Simulation summary

When In<sub>4</sub>Sb<sub>3</sub>As (#215) is calculated with DFT (r2SCAN), the B<sub>0</sub> is 46 GPa.
When Mn<sub>3</sub>Fe<sub>3</sub>Ni<sub>4</sub> (#123) is calculated with MEAM (force field), the B<sub>0</sub> is 166 GPa.
We ran PET-OMat-S (machine-learned potential) on MoWCo<sub>4</sub> (#216) and found that its B<sub>0</sub> is 214 GPa.
We ran PET-OMat-S (machine-learned potential) on ZrSn<sub>3</sub>Te<sub>8</sub> (#166) and found that its B<sub>0</sub> is 21 GPa.
We ran CHGNet 0.3.0 (machine-learned potential) on Nb (niobium) and found that its B<sub>0</sub> is 132 GPa. Measurements on Nb (Im-3m) find a bulk modulus of 170.2 GPa (bcc).
We ran PET-MAD-S 1.6 (machine-learned potential) on KYPt<sub>2</sub>P<sub>2</sub> (#25) and found that its B<sub>0</sub> is 90 GPa.
When PtPd2TiSi4 (Pm) is calculated with SevenNet-l3i5 (machine-learned potential) (remark: doubtful: it relaxed to a cell whose proportions differ from the given one's by over 8%), the B<sub>0</sub> is 130 GPa.
We ran DFT (LDA) on VSe<sub>2</sub> (vanadium diselenide) (#164) (remark: not the ground state) and found that its B<sub>0</sub> is 50 GPa. Experimentally, it has a bulk modulus of 46.5 GPa (1T trigonal, 300 K, high-pressure powder x-ray diffraction).
We ran PET-OMat-S (machine-learned potential) on Ti<sub>2</sub>GaAl (#65) and found that its B<sub>0</sub> is 109 GPa.
We ran SevenNet-l3i5 (machine-learned potential) on PbMg3Se2Te2 (Pm) and found that its B<sub>0</sub> is 30 GPa.
When Li3As (Fm-3m) is calculated with SevenNet-0 (machine-learned potential), the B<sub>0</sub> is 46 GPa.
When MgCoO<sub>2</sub> (#156) is calculated with PET-OMat-S (machine-learned potential) (remark: not the ground state), the B<sub>0</sub> is 120 GPa.
When Ni<sub>3</sub>Au<sub>2</sub>Cd<sub>3</sub> (#47) is calculated with SevenNet-l3i5 (machine-learned potential), the B<sub>0</sub> is 125 GPa.
When TaNbN2 (Pmm2) is calculated with DFT-PBEsol, the B<sub>0</sub> is 351 GPa.
We ran DFT-PBEsol on YSc<sub>2</sub>BN<sub>4</sub> (#139) and found that its B<sub>0</sub> is 169 GPa.
When rock-salt PbSe (Fm-3m) is calculated with DFT (LDA), the B<sub>0</sub> is 59 GPa. In the lab, it shows a bulk modulus of 54.1 GPa (298 K).
When Ge2CO6 (C2) is calculated with MACE-MPA-0+D3(BJ) (machine-learned potential), the B<sub>0</sub> is 81 GPa.
We ran DFT (LDA) on MgHgSe<sub>2</sub> (#115) (fixed CdHgSe<sub>2</sub> cell) and found that its B<sub>0</sub> is 48 GPa.
When ZrNb<sub>5</sub> (#10) is calculated with ADP (force field), the B<sub>0</sub> is 117 GPa.
When Sn<sub>2</sub>SSe<sub>3</sub> (#156) is calculated with PET-MAD-S 1.6+D3(BJ) (machine-learned potential), the B<sub>0</sub> is 37 GPa.
When Li<sub>2</sub>LaGa (#225) is calculated with RPBE+D3, the B<sub>0</sub> is 36 GPa.
When MgGePb<sub>2</sub>N<sub>4</sub> (#40) is calculated with PET-OMat-S (machine-learned potential), the B<sub>0</sub> is 97 GPa.
We ran PET-MAD-S 1.6+D3(BJ) (machine-learned potential) on Ga<sub>4</sub>Se<sub>3</sub>S (#187) and found that its B<sub>0</sub> is 36 GPa.
We ran DFT (LDA) on WMoS2Te2 (P-6m2) and found that its B<sub>0</sub> is 56 GPa.